eta2-AlCu | SevenNet-0 (machine-learned potential) | ΔHf -0.23 eV atom⁻¹ [experimental value: formation enthalpy = -9.8 kcal/mol (298 K)]
TaVMo (space group #156) | optB88-vdW | mean density of states in a window of roughly ±0.2 eV centred on EF 1.056 states/eV per atom | mean carrier speed at the Fermi energy 4.036 10⁵ m/s | Hill shear modulus 63.52 GPa | Hill Young's modulus EH 173.0 GPa | C11 288.4 GPa | C12 172.5 GPa
NaBaIn3P4 (space group #215) | RPBE+D3 | ΔHf -0.29 eV atom⁻¹
YCu4Al8 (space group #139), +2% biaxial strain in the (100) plane | SevenNet-l3i5 (machine-learned potential) | E_strained − E_unstrained 5.920 meV/atom | average in-plane stress (tensile positive) 3.014 GPa
InAlN2 (space group P3m1), -0.8% biaxial strain in the (0001) plane | DFT (PBEsol) | cell volume per atom 12.8 Å³ per atom
thortveitite (Sc2Si2O7), +2% biaxial strain in the (001) plane | DFT (PBEsol) | average electron effective mass 1.94 m₀
beta-Be | DFT (PBE) | cell volume per atom 7.8 Å³ per atom [experimental value: Be (P63/mmc): volume = 8.11 Å³/atom (diffraction)]
Ga5AlP6 (space group #8), -2% uniaxial strain along [010] | PBE+D3 | reciprocal of the direction-averaged inverse hole effective mass 0.231 m₀
B27 FeB, -2.25% biaxial strain in the (001) plane | DFT (PBE) | mean density of states in a window of roughly ±0.2 eV centred on EF 0.797 states/eV per atom | electron spin polarization in an energy window around EF -72.45 % | largest on-site spin moment 1.213 μ_B | average in-plane stress (tensile positive) -11.77 GPa [experimental value: unstrained FeB (Pnma): ordered moment = 1.1 μB (for Fe, 4 K, magnetisation)]
NbNiAs (space group #62) | DFT (PBE) | calculated band gap on the k-point mesh, which may exceed the true gap (0 if below 0.1 eV) 0.00 eV
AgPt3B (space group #191) | DFT (PBEsol) | mean density of states in a window of roughly ±0.2 eV centred on EF 0.335 states/eV per atom
BaSrTiPbO6 (space group Pmm2) | SevenNet-0 (machine-learned potential) | cell volume per atom 14.8 Å³ per atom